DFT (PBEsol) run on In2CuIr (P4/mmm, tetragonal) finished: lowest optical phonon at the zone centre (negative if imaginary) = 93.21 cm⁻¹
DFT (PBEsol) run on ZnCdSe2 (P-4m2, tetragonal), at 2 GPa finished: lattice constant a = 4.079 Å, lattice constant c = 5.864 Å, density = 5.713 g/cm³, mean distance to the nearest neighbour = 2.474 Å, shortest distance from Zn to its first shell of neighbours = 2.433 Å, longest distance from Zn to its first shell of neighbours = 2.433 Å
PET-OMAD-S (machine-learned potential) run on Mg3Li5 (Cmmm, orthorhombic) finished: volume = 19.9 Å³/atom
DFT (PBE) run on rock-salt scandium nitride (Fm-3m, cubic) finished: density of states within about 0.4 eV of the Fermi level = 0.034 states/eV per atom, shear modulus (Hill average) = 156.6 GPa, Young's modulus (Hill average) = 372.6 GPa, elastic constant C11 = 389.7 GPa, elastic constant C12 = 105.1 GPa, elastic constant C44 = 167.0 GPa
DFT (PBEsol) run on Hf2TiNbN4 (I-4m2) finished: formation energy = -1.70 eV/atom
DFT (PBEsol) run on 2H-zinc sulphide, +1.5% biaxial strain in the (0001) plane, other dimensions held finished: mean distance to the nearest neighbour = 2.339 Å, shortest distance from Zn to its first shell of neighbours = 2.339 Å, longest distance from Zn to its first shell of neighbours = 2.344 Å
DFT (PBEsol) run on NbTaCo6 (P-6m2) finished: calculated band gap = 0.00 eV
B3LYP run on rutile MgF2 (P42/mnm) finished: calculated smallest direct gap = 9.585 eV [expt.: band gap = 12.2 eV]
DFT (PBEsol) run on NbTa2CN2 (P3m1, trigonal) finished: bulk modulus = 333 GPa
DFT (PBEsol) run on Cs2PtI6 (Fm-3m) finished: volume = 39.9 Å³/atom [expt.: volume = 38.59 Å³/atom (diffraction)]
PET-OMAD-S (machine-learned potential) run on ZrTaAl2 (P4/mmm) finished: formation energy = -0.33 eV/atom
DFT (PBEsol) run on YKO2 (R-3m, rhombohedral) finished: electron effective mass = 0.68 m_e
DFT (PBEsol) run on In2Na (Fd-3m, cubic) (remark: without LO-TO splitting) finished: highest zone-center phonon = 185 cm-1
DFT (PBEsol) run on AuCu3-type Tl3La finished: density of states within about 0.2 eV of the Fermi level = 0.534 states/eV per atom, shear modulus (Hill average) = 24.52 GPa, Young's modulus (Hill average) = 63.96 GPa, elastic constant C11 = 80.18 GPa, elastic constant C12 = 41.55 GPa, elastic constant C44 = 28.76 GPa
r2SCAN+rVV10 run on Tl3Lu (Pm-3m, cubic) (remark: doubtful) finished: density of states within about 0.2 eV of the Fermi level = 0.421 states/eV per atom, mean Fermi velocity = 7.678 10⁵ m/s
DFT (PBEsol) run on TaW2 (P-3m1) finished: volume = 16.2 Å³/atom
DFT (r2SCAN) run on Zr2RuN (P63/mmc), on the lattice of Zr2RuC finished: density of states within about 0.2 eV of the Fermi level = 0.371 states/eV per atom
DFT (PBEsol) run on AlCu2Mo (F-43m, cubic) finished: formation energy = 0.19 eV/atom
PET-OMAD-S (machine-learned potential) run on Al6NbTa (Cmmm, orthorhombic) finished: bulk modulus = 121 GPa
DFT-LDA run on antifluorite K2Se (Fm-3m), at 1 GPa finished: volume = 33.0 Å³/atom [expt.: K2Se (Fm-3m) at ambient pressure: volume = 37.69 Å³/atom (diffraction)]
DFT (PBEsol) run on WHfCN (P3m1, trigonal) finished: elastic Debye temperature = 542.7 K
WC run on WZrC (P3m1, trigonal), on the lattice of TiWC finished: density of states within about 0.2 eV of the Fermi level = 0.660 states/eV per atom, mean Fermi velocity = 2.710 10⁵ m/s
DFT (PBE) run on SnSi5 (I-4m2, tetragonal) finished: volume = 22.7 Å³/atom
r2SCAN+rVV10 run on AlInN2 (R3m, rhombohedral), +1.5% biaxial strain in the (0001) plane finished: hole mass (harmonic mean over directions) = 0.397 m_e
DFT (PBE) run on K4ClF3 (Pm-3m) finished: electron effective mass = 0.54 m_e
DFT (PBEsol) run on B3N2As (I-4m2, tetragonal) finished: shear modulus (Hill average) = 223.7 GPa, Young's modulus (Hill average) = 519.4 GPa, elastic constant C11 = 564.9 GPa, elastic constant C12 = 59.03 GPa, elastic constant C13 = 132.8 GPa
DFT (r2SCAN) run on Al3Cu (I4/mmm, tetragonal) finished: volume = 14.7 Å³/atom
TPSS run on GaBNP (P3m1, trigonal), +2.4% biaxial strain in the (0001) plane finished: hole mass (harmonic mean over directions) = 0.375 m_e, energy relative to the unstrained cell = 15.78 meV/atom, mean in-plane stress, positive in tension = 8.816 GPa
PET-OMAD-S (machine-learned potential) run on AlBNP (P3m1, trigonal) finished: elastic constant C44 = 69.01 GPa, Poisson's ratio (Hill average) = 0.247, longitudinal speed of sound in a polycrystal = 10.00 km/s, transverse speed of sound in a polycrystal = 5.799 km/s, elastic Debye temperature = 851.0 K
TPSS run on Os2RuTi3 (P-3m1, trigonal) finished: volume = 14.5 Å³/atom
PBEsol on HSE06 bands with spin–orbit coupling run on zinc-blende beryllium sulfide (F-43m, cubic), -3% uniaxial strain along [111] finished: electron mobility at 300 K (mean over directions) = 619.5 cm²/(V s), electron mobility at 300 K (along the stress) = 586.2 cm²/(V s), electron mobility at 300 K (across the stress, on average) = 636.1 cm²/(V s), hole mobility at 300 K (mean over directions) = 332.5 cm²/(V s), hole mobility at 300 K (along the stress) = 669.7 cm²/(V s), hole mobility at 300 K (across the stress, on average) = 163.9 cm²/(V s)
CHGNet 0.3.0 (machine-learned potential) run on ZrHfC2 (P4/mmm, tetragonal), 1 + 1 superlattice finished: volume = 12.9 Å³/atom